## IrSbAs in P21/c
r²SCAN results
abs(C_Q) for As: 88.6 MHz
highest ν_NQR(As): 47.5 MHz

## monoclinic Na₂PtH₈ in No. 12
r²SCAN results
hole effective mass along [010]: 0.88 m_e
m*_h (8° off [10−1]): 1.1 m_e
m*_h (26° off [101]): 6.5 m_e

## cubic HfNi₂Zn in No. 225
r²SCAN results
ε_2^inter(3 eV): 9.2
ε_2^inter(5 eV): 13

## orthorhombic NaTlGeO₄ in No. 62
r²SCAN results
distance to the convex hull: 0.0 meV/atom
cohesion energy: 4.16 eV per atom
ρ: 6.35 g/cm³
formation energy E_f calculated with spin–orbit coupling (SOC): -1.516 eV per atom

## monoclinic C₅H₇BClNO₂ in No. 7
r2SCAN+rVV10 results
splitting of the top two valence bands: 0.00 eV

## rhombohedral CaHgF₆ in No. 148
r2SCAN shifted to the HSE06 gap results
refractive index at 589 nm (E ⊥ c): 1.89
refractive index at 589 nm for light polarized along c: 1.96

## monoclinic Ti₃InN in No. 12
r²SCAN results
bare plasma frequency ω_pl: 2.34 eV
root-mean-square Fermi velocity: 2.30 ×10⁵ m/s
bulk resistivity × electron mean free path: 22.1 ×10⁻¹⁶ Ω m²
lowest plasma frequency ω_p: 2.05 eV
largest principal plasma frequency: 2.61 eV
ρλ along the most favorable axis: 18.1 ×10⁻¹⁶ Ω m²

## HgSbI in C2/m
r2SCAN+rVV10 results
splitting of the top two valence bands: 0.64 eV

## FeNbO3F in P21/m
r2SCAN+U results
elastic stiffness C44: 35.5 GPa
elastic stiffness C55: 32.1 GPa
elastic stiffness C66: 45.7 GPa
elastic stiffness C15: -7.8 GPa
elastic stiffness C25: -7.4 GPa
elastic stiffness C35: -41.9 GPa

## tetragonal Sc₂RuGe₂ in No. 127
r²SCAN results
ħω_p (intraband, unscreened): 3.28 eV
lowest principal unscreened plasma frequency: 2.31 eV
lowest plasmon energy ħω_pl: 18.01 eV
solar absorptivity of the opaque material: 49 %
visible transmittance T_vis at a film thickness of 10 nm: 23 %
width of the hyperbolic frequency range: 0.23 eV

## orthorhombic CaU₃P₄ in No. 65
r²SCAN results
mean atomic volume: 23.6 Å³ per atom

## monoclinic Y₃Pt₄Ge₆ in No. 11
r²SCAN results
yttrium 4d density of states at the Fermi energy per eV per yttrium atom: 0.45
platinum 5d density of states at the Fermi energy per eV per platinum atom: 0.21
germanium 4s density of states at the Fermi energy per eV per germanium atom: 0.055
germanium 4p density of states at the Fermi energy per eV per germanium atom: 0.27

## CsCl-type LaZn
r²SCAN results
formation enthalpy: -0.33 eV per atom
experiment: formation enthalpy -59.99 kJ/mol, or -0.3109 eV/atom (powder, 298 K, solution calorimetry in liquid tin)

## orthorhombic CuZnPu₂O₈ in No. 65
r²SCAN results
Cu magnetic moment: -0.67 μ_B
Pu magnetic moment: 1.90 μ_B

## monoclinic SrCa₄O₅ in No. 12
r²SCAN results
valence-band hole effective mass at an angle of 23° to the reciprocal axis a*: 1.4 m_e
hole effective mass along [010]: 1.5 m_e
m* of holes at 23° from the c-axis: 1.6 m_e

## orthorhombic Ta₃NiB₇ in No. 63
r²SCAN results
theoretical energy gap including spin-orbit interaction: 0.00 eV